DFT results

We ran LDA on neutral antisite zinc on the lithium sublattice (site 2 of 2) in Li6ZnO4 [#137] (calculated in a cell of 44 atoms) (remark: doubtful: the moment doesn't fit the electron count, so bands are partly filled on this k-mesh) and found that its computed widest gap near the Fermi level is 2.866 eV and its computed gap between filled and empty levels is 0.000 eV.

We ran TPSS on Y4P2Se3 [P-6m2] and found that its energy of formation is -1.47 eV per atom.

When a (111)-oriented IrSi2 surface [#225] (film 6.6 angstroms in thickness) is calculated with LDA, the work function is 5.19 eV.

When ScInO3 [#161] is calculated with LDA, the lattice constant a is 5.363 Å, the lattice constant c is 14.30 Å, the density is 5.813 g/cm³, the mean distance to the nearest neighbour is 2.057 Å and the shortest distance between two atoms is 2.044 Å.

We ran MACE-MPA-0 (machine-learned potential) on YScInN3 [#44] and found that its shear modulus (Hill average) is 105.8 GPa, its Young's modulus (Hill average) is 263.4 GPa, its Poisson's ratio (Hill average) is 0.244, its longitudinal speed of sound in a polycrystal is 7.131 km/s, its transverse speed of sound in a polycrystal is 4.148 km/s and its elastic Debye temperature is 581.5 K.

When Cu substituting for Ag (9-fold site) in MgYAg [P31m] (1 in 9) is calculated with PET-OMat-S (machine-learned potential), the substitution energy is 0.24 eV.

When the (110) surface of chalcopyrite CuInSe2 [I-42d] (4.2 Å film) is calculated with PBE, the ionization potential is 5.30 eV. Experiment gives CuInSe2 (I-42d) an ionisation energy of 5.65 eV (single crystal, (011) face, photoelectron spectroscopy).

We ran PBEsol on substitutional cadmium on the gallium site in Sc2InGaO6 [#146] (sublattice concentration 1/4) and found that its net spin moment of the cell is 1 μB and its largest spin moment on one atom is 0.108 μB.

When W [Im-3m] is calculated with spline MEAM (force field), the volume is 16.2 Å³ per atom. Experimentally, W (Im-3m) has a volume of 15.85 Å³/atom (298 K, diffraction).

We ran PET-OMat-S (machine-learned potential) on Pt2BiP3 [#4] and found that its energy of formation is -0.40 eV per atom.

When substitutional antimony on the lead site (next to 6 S) in Pb3S2Se [#164] (sublattice concentration 1/12) is calculated with PET-OMat-S (machine-learned potential) (remark: doubtful), the substitution energy is 1.08 eV.

We ran PBE on Hf2CO [#166] (remark: doubtful: it includes the strain energy of another functional's geometry) and found that its energy of formation is -1.75 eV per atom.

We ran HSE06 on a neutral As vacancy (next to 1 Al and 3 Ga) in GaAlAs2 [P3m1] (under +2.4% of biaxial strain in the (0001) plane, 32-atom cell) (remark: doubtful) and found that its net spin moment of the cell is 0.000 μB and its largest spin moment on one atom is 0.000 μB.

We ran MACE-MPA-0 (machine-learned potential) on NbW2Mo2 [C2/m] (remark: without LO-TO splitting) and found that its top optical phonon is 245 cm⁻¹.

We ran optB88-vdW on a sheet of aluminium monoselenide [#12] (1L) and found that its ionization potential is 5.22 eV.

We ran PET-MAD-S 1.6+D3(BJ) (machine-learned potential) on a (11-20)-oriented CuPt-type In0.5Al0.5P surface (film 16.2 angstroms in thickness) and found that its surface energy is 0.94 J/m².

We ran HSEsol on substitutional arsenic on the oxygen site (1-fold site) in CSiO4 [#109] (sublattice concentration 1/16) and found that its computed widest gap near the Fermi level is 2.178 eV, its computed gap between filled and empty levels is 0.389 eV, its net spin moment of the cell is 0.987 μB and its largest spin moment on one atom is 0.284 μB.

When Cd2MgZn3O6 [#8] is calculated with PBE, the energy of formation is -1.48 eV per atom.

When a neutral missing arsenic atom (site 1 of 3) in NaH2As3O9 [#2] (supercell size: 30 atoms, reference: pure elements) is calculated with PBEsol, the defect formation energy is 8.05 eV.

When a sheet of MoReS4 [#6] (N = 2 layers) is calculated with LDA, the density of states within about 0.2 eV of the Fermi level is 0.488 states/eV per atom.

We ran PBE on zinc-blende scandium(III) nitride [#216] and found that its computed widest gap near the Fermi level is 2.418 eV and its computed gap between filled and empty levels is 2.418 eV. In experiments on ScN (Fm-3m), the band gap is 0.9 eV.

When a (100)-oriented Zn5S2Se2Te surface [#119] (film 4.0 angstroms in thickness) is calculated with PBE, the ionization potential is 5.21 eV.

We ran PBEsol on Zn4HfSnO8 [#216] (remark: doubtful) and found that its hole mass (harmonic mean over directions) is 1.812 m_e.

We ran r2SCAN+rVV10 on a neutral W vacancy (next to 3 S and 3 Te) in W2S3Te [P3m1] (24-atom cell, from the pure elements) (remark: doubtful: it includes the strain energy of another functional's geometry) and found that its defect formation energy is 3.30 eV.

We ran LDA on a sheet of ordered Hf0.5Zr0.5S2 [#12] (N = 2 layers) and found that its ionization potential is 6.51 eV.

When a (11-20)-oriented CdZnSeTe surface [#156] (film 8.5 angstroms in thickness) is calculated with HSEsol, the computed smallest direct gap is 2.383 eV.

When a (11-20)-oriented ordered In0.8Ga0.2As surface [#160] (film 6.4 angstroms in thickness) is calculated with PBEsol, the ionization potential is 4.95 eV.

We ran PBEsol on PdNiSi2 [Pmn21] and found that its energy of formation is -0.56 eV per atom.

We ran r²SCAN on a (110) film of NiCuAl (about 12 Å thick, with indium in place of the outermost aluminum) and found that its work function is 4.37 eV.

We ran PBE on a neutral Si vacancy (site 2 of 2) in Pd2Si [P31m] (27-atom cell) and found that its density of states within about 0.4 eV of the Fermi level is 0.356 states/eV per atom.

We ran PBE+D3(BJ) on a sheet of CdSn3O4 [#38] (N = 2 layers) (remark: doubtful) and found that its electron affinity is 4.32 eV.

We ran PBE+D3(BJ) on a sheet of niobium(IV) selenide [#194] (N = 5 layers) and found that its work function is 5.60 eV. In the lab, NbSe2 (P63/mmc) shows a work function of 5.9 eV.